Simulation summary

1. Be$_3$Mn$_4$Si$_3$O$_{12}$Se in P-43n, No. 218: r2SCAN meta-GGA (remark: not the ground state) V/N 12.6 A^3/atom
2. Sn4SeSTe2 in Pm: DFT-LDA V/N 27.3 A^3/atom
3. Co$_2$Pd in P-62m, No. 189: r2SCAN meta-GGA V/N 12.4 A^3/atom
4. BaCa$_2$Br$_6$ in P-31m, No. 162: HSE06 hybrid DFT V/N 37.5 A^3/atom
5. Sc$_4$SiTe$_3$ in I4/mmm, No. 139: DFT (PBEsol) V/N 23.4 A^3/atom
6. Ca$_4$La in R-3m, No. 166: PET-OMat-S (machine-learned potential) V/N 40.9 A^3/atom
7. Sr2Cu2BiSb in C2/m: r2SCAN meta-GGA V/N 26.9 A^3/atom
8. Fe$_5$Ir$_4$ in I4/mmm, No. 139: r2SCAN meta-GGA (remark: not the ground state) V/N 13.2 A^3/atom
9. Hf6GaSb2 in P-62m: BEEF-vdW V/N 21.3 A^3/atom
10. corundum-type Ti2O3 in R-3c: r2SCAN meta-GGA V/N 10.4 A^3/atom; vs measured: volume 10.44 Å³/atom (diffraction)
11. Ga$_2$NP in P1, No. 1: PET-MAD-S 1.6 (machine-learned potential) V/N 15.3 A^3/atom
12. HgZn$_2$S$_3$ in P3m1, No. 156: r2SCAN meta-GGA V/N 21.5 A^3/atom
13. RuNi in P3m1, No. 156: DFT (PBEsol) V/N 12.1 A^3/atom
14. CaZnGe in P6$_3$/mmc, No. 194: r2SCAN meta-GGA V/N 21.6 A^3/atom
15. zinc-blende ZnS in F-43m: DFT (PBEsol) V/N 19.3 A^3/atom; vs measured: volume 19.09 Å³/atom (diffraction)
16. Mg$_4$IrPtAl$_2$ in P-6m2, No. 187: r2SCAN meta-GGA V/N 17.6 A^3/atom
17. Ta$_2$Ti$_4$SnPb in C2, No. 5: r2SCAN meta-GGA V/N 18.4 A^3/atom
18. SrScIn in P4/nmm: DFT (PBEsol) V/N 31.1 A^3/atom
19. Y2CoZn in Fm-3m: MACE-MPA-0 (machine-learned potential) V/N 20.7 A^3/atom
20. GeSeO in P3$_1$, No. 144: OFR2 V/N 20.6 A^3/atom
21. Ti$_2$Nb$_4$Ni$_9$ in Cm, No. 8: HSE06 hybrid DFT V/N 13.1 A^3/atom
22. Rb$_2$CaBr$_4$ in C2/m, No. 12: r2SCAN meta-GGA V/N 35.6 A^3/atom
23. Al$_2$Te$_5$ in I4/m, No. 87: PBEsol+D3(BJ) V/N 28.3 A^3/atom
24. Mg$_2$ZnNiF$_8$ in P-1, No. 2: SevenNet-0 (machine-learned potential) V/N 11.6 A^3/atom